tetragonal zircon bismuth vanadate
functional: vdW-DF2
unit-cell edge length a: 7.476 angstrom
lattice parameter c: 6.624 angstrom
expt.: a = 7.307, c = 6.466 Å

MgCu2-type Al₂Gd
functional: HSEsol
unit-cell edge length a: 7.849 angstrom
expt.: a = 7.9 Å (Cu2Mg type)

iron pyroborate in P1̄
functional: vdW-DF2
unit-cell edge length a: 3.421 angstrom
length of lattice vector b: 6.163 angstrom
lattice parameter c: 9.539 angstrom
lattice angle α: 103.37 deg
crystallographic angle β: 91.89 deg
γ: 92.02 deg
expt.: a = 3.231, b = 6.157, c = 9.355 Å (single crystal, single-crystal diffraction, on the paper's own axes)

Ni2TiIn in Fm-3m
functional: r2SCAN0
unit-cell edge length a: 6.032 angstrom
expt.: a = 6.098 Å (X-ray diffraction)

magnesium antimonide in P3̄m1
functional: r2SCAN
unit-cell edge length a: 4.568 angstrom
lattice parameter c: 7.258 angstrom
expt.: a = 4.54, c = 7.23 Å (trigonal)

D019 lanthanum trialuminide
functional: AM05
unit-cell edge length a: 6.597 angstrom
lattice parameter c: 4.587 angstrom
expt.: a = 6.667, c = 4.616 Å (Ni3Sn type, X-ray powder diffraction)

lutetium nickel borocarbide in I4/mmm
functional: PBE+D3
unit-cell edge length a: 3.438 angstrom
lattice parameter c: 10.473 angstrom
expt.: a = 3.464, c = 10.631 Å (diffraction)

LiBa4Ga5Se12 in P-421c
functional: MS2
unit-cell edge length a: 13.703 angstrom
lattice parameter c: 6.531 angstrom
expt.: a = 13.591, c = 6.515 Å (93 K, diffraction)

A15 Mo3Ga in Pm-3n
functional: vdW-DF3-opt2
unit-cell edge length a: 4.939 angstrom
expt.: a = 4.944 Å (A15)

full-Heusler SnVFe₂
functional: LDA
unit-cell edge length a: 5.855 angstrom
expt.: a = 5.959 Å (diffraction)

Na3WO4Cl in P4/nmm
functional: r2SCAN
unit-cell edge length a: 7.453 angstrom
lattice parameter c: 5.296 angstrom
expt.: a = 7.518, c = 5.36 Å (293 K, diffraction)

Sn₃Hf₅ in P6₃/mcm
functional: BLYP
unit-cell edge length a: 8.558 angstrom
lattice parameter c: 5.808 angstrom
expt.: a = 8.366, c = 5.708 Å (powder X-ray diffraction)

sillenite TiBi₁₂O₂₀
functional: PBEsol
unit-cell edge length a: 10.144 angstrom
expt.: a = 10.177 Å (sillenite, single crystal)

rocksalt barium telluride in Fm3̄m
functional: vdW-DF2
unit-cell edge length a: 7.211 angstrom
expt.: a = 6.99 Å (powder, X-ray diffraction)

B2 RhGa in Pm-3m
functional: AM05
unit-cell edge length a: 2.991 angstrom
expt.: a = 3.01 Å (CsCl type)

cubic perovskite barium zirconate
functional: optB86b-vdW
unit-cell edge length a: 4.202 angstrom
expt.: a = 4.19 Å

SnP₂S₆ in R3
functional: HSE06
unit-cell edge length a: 6.070 angstrom
lattice parameter c: 22.194 angstrom
expt.: a = 5.999, c = 19.424 Å (layered rhombohedral R3, hexagonal setting)

C15 Ru₂La
functional: revTPSS
unit-cell edge length a: 7.622 angstrom
expt.: a = 7.702 Å (cubic Laves phase, MgCu2 type)

Bi₃CsSe₅ in Pnma
functional: PBE0
unit-cell edge length a: 23.064 angstrom
length of lattice vector b: 4.178 angstrom
lattice parameter c: 12.481 angstrom
expt.: a = 22.74, b = 4.171, c = 12.472 Å (293 K, diffraction, on the paper's own axes)

magnesium thiogallate in C2/c
functional: revPBE
unit-cell edge length a: 13.273 angstrom
length of lattice vector b: 23.061 angstrom
lattice parameter c: 6.521 angstrom
crystallographic angle β: 108.02 deg

AgCs₂F₄ in Cmce
functional: r2SCAN
unit-cell edge length a: 14.354 angstrom

MoOCl2 in C2/m
functional: HSEsol
unit-cell edge length a: 13.851 angstrom
length of lattice vector b: 3.734 angstrom
lattice parameter c: 6.468 angstrom
crystallographic angle β: 104.97 deg
expt.: a = 12.721, b = 3.755, c = 6.524 Å (monoclinic NbOCl2-type layered, on the paper's own axes)

paraelectric antimony sulfoiodide in Pnma
functional: revPBE
remark: it relaxed far from the starting structure
unit-cell edge length a: 12.187 angstrom
length of lattice vector b: 4.213 angstrom
lattice parameter c: 12.210 angstrom
expt.: a = 8.49, b = 4.16, c = 10.1 Å (diffraction, on the paper's own axes)

NbIr in P4/mmm
functional: B3LYP
unit-cell edge length a: 2.885 angstrom
lattice parameter c: 3.906 angstrom
expt.: a = 2.85, c = 3.861 Å (diffraction)

celestine (strontium sulfate) in Pnma
functional: HSE06
unit-cell edge length a: 8.378 angstrom
length of lattice vector b: 5.413 angstrom
expt.: a = 8.354, b = 5.346, c = 6.867 Å (single crystal, single-crystal X-ray diffraction, on the paper's own axes)

δ-erbium(III) sulfide in P2₁/m
functional: RPBE
unit-cell edge length a: 10.204 angstrom
length of lattice vector b: 4.040 angstrom
lattice parameter c: 17.763 angstrom
crystallographic angle β: 98.59 deg

2H-tin disulfide in P3̄m1
functional: B3LYP
remark: it relaxed far from the starting structure
unit-cell edge length a: 3.740 angstrom
lattice parameter c: 8.835 angstrom
expt.: a = 3.62, c = 5.85 Å (CdI2 type)

GaY in Cmcm
functional: revPBE
unit-cell edge length a: 4.373 angstrom
length of lattice vector b: 10.989 angstrom
lattice parameter c: 4.101 angstrom
expt.: a = 4.302, b = 10.86, c = 4.073 Å (diffraction, on the paper's own axes)

LaAuSb2 in P4/nmm
functional: PBE+D3
unit-cell edge length a: 4.436 angstrom
lattice parameter c: 10.306 angstrom
expt.: a = 4.434, c = 10.472 Å (tetragonal ZrCuSi2 type, powder XRD)

iodine monochloride in P2₁/c
functional: HSEsol
unit-cell edge length a: 12.709 angstrom
length of lattice vector b: 4.342 angstrom
lattice parameter c: 11.649 angstrom
crystallographic angle β: 114.22 deg

rock-salt YSb in Fm-3m
functional: HSEsol
unit-cell edge length a: 6.134 angstrom
expt.: a = 6.163 Å (rock salt, powder XRD refinement)

EuCdGeS4 in Ama2
functional: PBE0
unit-cell edge length a: 10.383 angstrom
length of lattice vector b: 10.282 angstrom
lattice parameter c: 6.462 angstrom